Computed values

According to HSE06, Cu2PbO2 in C2/c, #15 (-1.5% biaxial strain in the (010) plane) has a calculated smallest direct gap of 1.797 eV. In the lab, unstrained Cu2PbO2 (C2/c) shows a band gap of 1.7 eV (powder, optical measurement).
At the revTPSS level, BaFe2HfO6 in P4/mmm, #123 (remark: doubtful: it includes the strain energy of another functional's geometry) shows an energy of formation of -1.97 eV/atom.
According to SevenNet-l3i5 (machine-learned potential), AlGaP2 in Pmm2, #25 has an energy relative to the P-4m2 order with 22% unlike pairs of -0.715 meV/atom.
According to PBEsol, HfGeSi2O8 in P3m1, #156 (at 1.5 GPa) has a calculated band gap of 4.25 eV.
According to r²SCAN, Pb4SnS5 in Immm, #71 has a longest distance from Pb to its first shell of neighbours of 3.006 Å.
According to r²SCAN, Ti2MnCo in P4/mmm, #123 (remark: doubtful: it includes the strain energy of another functional's geometry) has an energy of formation of -0.28 eV/atom.
According to HSE06@PBE, B8 baria (-2.4% uniaxial strain along [1-100]) has a calculated band gap of 3.95 eV. When unstrained BaO (Fm-3m) is measured, the band gap is 3.9 eV.
According to rev-vdW-DF2, Ge4SSe3 in Pm, #6 (-2.4% biaxial strain in the (001) plane, other dimensions held) (remark: doubtful: the gap is so narrow that the bands may be inverted) has a hole mass (harmonic mean over directions) of 0.284 m_e.
According to r²SCAN, Sc3In2N5 in R-3m, #166 (remark: without LO-TO splitting) has a top optical phonon of 642 cm-1.
According to r²SCAN, Zn2FeSi in Fm-3m (remark: not the ground state) has a volume of 13.5 Å³/atom.
According to PET-OMat-S (machine-learned potential), Sn3GeSi in R3m, #160 (-2% biaxial strain in the (0001) plane) has an energy relative to the unstrained cell of 8.057 meV/atom and a mean in-plane stress, positive in tension of -2.157 GPa.
According to PET-OMAD-S (machine-learned potential), a sheet of NbMoS4 (+2% uniaxial strain in its plane, at right angles to a shortest lattice vector) has an energy relative to the unstrained cell of 3.047 meV/atom and a uniaxial stress, positive in tension of 1.609 N/m.
At the MACE-MPA-0 (machine-learned potential) level, orthorhombic iridium monosilicide (at 10 GPa) shows a volume of 13.6 Å³/atom. Experiment gives IrSi (Pnma) at ambient pressure a volume of 13.99 Å³/atom (diffraction).
At the PBEsol level, spinel Y2CdS4 in Fd-3m (remark: doubtful) shows a static permittivity of 14.3.
According to PBE, Rh11Co4Zn in P2/m, #10 has a net moment of 0.00 μB/atom.
According to PBE, InGaAl5As7 in Cm (-1% uniaxial strain along [010]) has a volume of 24.2 Å³/atom.
At the GW (G₀W₀@PBE) level, ScGaAlN3 in P3m1, #156 shows a calculated band gap of 2.50 eV.
According to PBEsol, Ga3As2Sb in Imm2, #44 (+0.75% biaxial strain in the (001) plane) has a lattice constant a of 4.144 Å, a lattice constant b of 12.42 Å, a lattice constant c of 5.766 Å, a density of 5.381 g/cm³, a mean distance to the nearest neighbour of 2.486 Å and a shortest distance from Ga to its first shell of neighbours of 2.461 Å.
According to PBE, Sc6GaN7 in Immm, #71 (+1% biaxial strain in the (100) plane) has a calculated smallest direct gap of 0.481 eV.
According to r2SCAN+D3(BJ), trigonal tellurium in P3221, #154 (at 1.5 GPa) (remark: without LO-TO splitting) has a top optical phonon of 135 cm-1. In the lab, Te (P3221) at ambient pressure shows a highest zone-centre phonon of 141 cm⁻¹ (Raman at room temperature).
According to PBEsol, Rb2Se3 in Cmc21, #36 (-1.5% uniaxial strain along [010]) has a calculated smallest direct gap of 0.820 eV.
According to r²SCAN, GeSi7 in C2/m (+0.75% biaxial strain in the (010) plane) has an energy relative to the unstrained cell of 1.493 meV/atom and a mean in-plane stress, positive in tension of 1.588 GPa.
According to LDA, InBr in Cmcm has a volume of 28.4 Å³/atom. As measured, it has a volume of 32.67 Å³/atom (diffraction).
According to PBEsol, PdNi3Sn2Si2 in Pm, #6 has a mean distance from the Sn site to its first shell of neighbours of 2.723 Å.